Benchmark for tetragonal BaTiO3

Shear modulus: calculated: HSE06+D3 99.9 GPa | measured: 67 GPa (tetragonal, 293 K, polycrystal average from single-crystal data); 38 GPa (ceramic, 298 K, about 99% dense, ultrasonic); 37 GPa (298 K)
C11: calculated: HSE06+D3 330 GPa | measured: 243 GPa (tetragonal, 298 K); 211 GPa (tetragonal, single crystal, 298 K, constant electric field); 222 GPa; 275 GPa